## L10 iron palladium
r2SCAN results
net moment: 1.71 μB/atom
experiment: FePd (alloy, Fm-3m): saturation moment per atom 1.685 μB (magnetic induction)

## β-cobalt metal
PBEsol results
net moment: 1.58 μB/atom
experiment: saturation moment per atom 1.7 μB (close-packed cubic)

## LiCr2InF8 in I422, +2.4% biaxial strain in the (001) plane, other dimensions held
LDA+U results
net moment: 0.67 μB/atom

## PtVSSe3 in No. 156
HSE06 results
remark: doubtful: the run may have ended in a false, metastable or unconverged electronic or spin state
net moment: 0.18 μB/atom

## SnCr3O8 in No. 47
MS2 results
net moment: 0.50 μB/atom

## TiHfCr2N4 in No. 10, [100], [010] shear strain component = +3.6%
PBEsol results
remark: doubtful
net moment: 0.52 μB/atom

## Cu2NiSe3 in P-6m2, at 4.5 GPa
HSE06 results
remark: doubtful: the run may have ended in a false, metastable or unconverged electronic or spin state
net moment: 0.25 μB/atom

## Al8Fe4Gd in No. 139, (001) plane strained biaxially by -1.6%
PBEsol results
net moment: 0.91 μB/atom

## lithium hexafluoromanganate(IV) in No. 164, (0001) plane strained biaxially by +2%
PBEsol results
net moment: 0.33 μB/atom

## Cr2ZrTiN4 in Pmm2
PBE results
net moment: 0.54 μB/atom

## RuHfSr2O6 in No. 123
HSEsol results
remark: doubtful: the run may have ended in a false, metastable or unconverged electronic or spin state
net moment: 0.10 μB/atom

## cubic FeBaO3 in No. 221
r2SCAN results
net moment: 0.80 μB/atom
experiment: saturation moment per atom 0.7 μB (cubic perovskite, powder, in a saturating field, magnetisation)

## Zr3Co2Al in Fd-3m
PBE results
net moment: 0.00 μB/atom

## FeNiF4 in Cmmm
PBE results
net moment: 0.38 μB/atom

## NiPtCo2 in No. 123
PBE results
net moment: 1.17 μB/atom

## Co3W in No. 47, spins antiparallel between neighbouring (110) planes
PBEsol results
net moment: 0.00 μB/atom

## WVS4 in P-6m2, -2% biaxial strain in the (0001) plane
PBE+D3(BJ) results
net moment: 0.11 μB/atom

## spinel mercury thiochromite, -3% uniaxial strain parallel to [001]
LDA results
net moment: 0.85 μB/atom
experiment: unstrained HgCr2S4 (Fd-3m): saturation moment per atom 0.8571 μB (2 K, SQUID magnetometry)

## Cd3CuO4 in C2/m
r2SCAN results
net moment: 0.13 μB/atom

## KGdCo2O6 in P4/mmm, on the lattice of KScCo2O6
PBEsol results
net moment: 1.09 μB/atom

## FePd2Co in No. 10
optB88-vdW results
net moment: 1.33 μB/atom

## FeMnCaP2 in No. 119, at the lattice parameters of CaMnFeAs2
LAK results
net moment: 1.04 μB/atom

## Al2FeRu in No. 123, at 6 GPa
PBE results
remark: doubtful
net moment: 0.21 μB/atom

## In3Co20B6 in No. 225
PBE results
net moment: 0.66 μB/atom